First-principles data

r²SCAN gives Ir-site Ag (Ag_Ir) in D019 Ir₃Mo (1 in 18) a substitution energy of 2.22 eV.

HSEsol gives the monoclinic Ge₂Sb₂SeTe₄(010) surface (Cm) (11.8 Å film) a calculated smallest direct gap of 1.188 eV. Measurements on Ge2Sb2SeTe4 (alloy, R-3m) find a band gap of 0.59 eV (film, FTIR reflectance and ellipsometry).

r²SCAN predicts that a neutral Se-site vacancy (V_Se) (4-fold site) in rhombohedral Sn₃Ag₄Se₈ (R-3m) (30-atom cell, from the pure elements) has a formation energy of 2.42 eV.

r²SCAN gives the (111) surface of Ir2Si (Fm-3m) (12.9 Å film) a calculated band gap of 0.00 eV.

r²SCAN predicts that a neutral Zn-site vacancy (V_Zn) (site 1 of 2) in tetragonal AlZn₃Ag₁₂ (P4/mmm) (32-atom cell, from the pure elements) has a formation energy of 0.67 eV.

r2SCAN+rVV10 gives the spinel MnO₂(001) surface (4.0 Å film) (remark: not the ground state) a largest spin moment on one atom of 2.562 μB.

r2SCAN+D3(BJ) predicts that monoclinic Ga₂In₅AlTe₂Se₆ (Pm) (remark: doubtful: it includes the strain energy of another functional's geometry) has an energy of mixing from In3GaTeSe3 and Al3GaTeSe3 in the R3m structure of -3.254 meV/atom.

PBEsol predicts that the monoclinic SnSeTe(100) surface (C2/m) (11.6 Å film) (remark: doubtful: the cell's symmetry or starting geometry may have kept it from a lower structure) has a surface energy of 0.16 J/m2.

rev-vdW-DF2 predicts that the orthorhombic Zr₂HfN(100) surface (Cmc2₁) (6.4 Å film) has a density of states within about 0.2 eV of the Fermi level of 0.952 states/eV per atom.

LDA gives the (100) surface of Mg2Ru2P (P4/mbm) (9.0 Å film) a work function of 3.84 eV.

HSE12 gives Ti2Ir2SiGe (Pmn21) a density of states within about 0.4 eV of the Fermi level of 0.455 states/eV per atom and an energy of mixing from TiIrSi and TiIrGe in the Pnma structure of 2.845 meV/atom.

HSE06+D3 predicts that rhombohedral HfTeHI (R3m) has a calculated band gap of 2.03 eV.

r²SCAN predicts that a neutral Mg-on-Cd antisite defect (Mg_Cd) in monoclinic ZnCdMgS₃ (Cm) (36-atom cell) has a mean outward shift of the defect site's first shell of neighbours of -0.080 Å and a largest shift of a host atom of 0.083 Å.

r2SCAN+D3(BJ) gives the rhombohedral V₂TiC₂(11-20) surface (R-3m) (7.3 Å film) a surface energy of 3.96 J/m2.

MACE-MPA-0 (machine-learned potential) predicts that orthorhombic Pd₁₄NbTi (Cmmm) has a bulk modulus of 173 GPa.

GAM gives a neutral La-on-Ir antisite defect (La_Ir) in trigonal IrLaSr (P3m1) (27-atom cell) a density of states within about 0.4 eV of the Fermi level of 0.895 states/eV per atom.